In the lab, SrTiO3 (cubic perovskite) shows a band gap of 3.25 eV (indirect). At the HSE06 level, hexagonal SrTiO3 (strontium titanate) (space group No. 194) shows a theoretical energy gap of 3.34 eV.
In experiments on unstrained LaCo5 (CaCu5 type, P6/mmm), the saturation moment per atom is 1.18 μB. According to rVV10, CaCu5-type LaCo5 (space group P6/mmm) (+2% biaxial strain in the (0001) plane) has a net magnetic moment μ of 1.12 μB per atom.
At the PBE level, tetragonal MnFe2Ni9 (space group No. 123) ((110) plane strained biaxially by -1.5%) shows a net magnetic moment μ of 1.18 μB per atom.
At the PBE level, α-MoB2 (space group P6/mmm) shows a D(E) averaged from about 0.2 eV below to about 0.2 eV above EF of 0.501 states/eV per atom and a mean magnitude of the group velocity on the Fermi surface of 6.425 10⁵ m/s.
At the HSE06@PBE level, monoclinic ordered In0.25Ga0.625Al0.125N (space group No. 8) ((100) plane strained biaxially by +4.5%) shows a theoretical energy gap of 2.03 eV.
According to vdW-DF2, tetragonal ordered W0.5Mo0.5O3 (space group No. 99) has a lowest ω_opt(Γ) (< 0 if imaginary) of -150.9 cm⁻¹.
According to PET-OMat-S (machine-learned potential), orthorhombic In2BSb3 (space group No. 44) has a bulk modulus of 49 GPa.
In experiments on NbC (Fm-3m), the bulk modulus is 300 GPa (room-temperature experiment of Brown et al. 1966). At the r²SCAN level, cubic niobium carbide shows a bulk modulus of 311 GPa.
According to LDA, rhombohedral Nb6Zn7 (space group No. 166) ((0001) plane strained biaxially by -1.5%) has a (0001) out-of-plane strain of 1.105 %.
Experimentally, unstrained TiO2 (anatase, I41/amd) has a smallest direct gap of 3.5 eV. According to GFN1-xTB (tight binding), anatase TiO2 (space group I41/amd) (+3% shear strain between [110] and [001]) has a theoretical Eg^dir of 1.812 eV.
According to HSE06@PBE, tetragonal ordered KBr0.5I0.5 (space group No. 123) has a theoretical Eg^dir of 4.235 eV.
According to r²SCAN, triclinic ordered Sn0.25Si0.25Ge0.5O2 (space group No. 2) ((001) plane strained biaxially by +1%) has a first-shell Si bond distance (max.) of 1.838 Å and a (001) out-of-plane strain of -0.667 %.
At the LDA level, hexagonal Fe3TlSe3 (space group No. 176) (ferromagnetic (0001) sheets with alternating magnetization) shows a D(E) averaged from about 0.4 eV below to about 0.4 eV above EF of 0.857 states/eV per atom and a largest single-site spin moment (m_max) of 2.407 Bohr magnetons.
At the GFN1-xTB (tight binding) level, trigonal ordered W0.5Mo0.5S0.75Se1.25 (space group No. 156) ((0001) plane strained biaxially by -0.8%) shows an average volume per atom of 18.1 Å^3/atom.
According to PET-MAD-S 1.6 (machine-learned potential), a two-dimensional structure of TaMoSe4 (uniaxially strained in-plane by +3%, normal to a shortest lattice vector, remaining dimensions unchanged) has a lowest ω_opt(Γ) (< 0 if imaginary) of 91.38 cm⁻¹.
At the r²SCAN level, rock-salt lutetium bismuthide (uniaxial strain ∥ [111]: +0.8%) shows a lowest ω_opt(Γ) (< 0 if imaginary) of 112.8 cm⁻¹.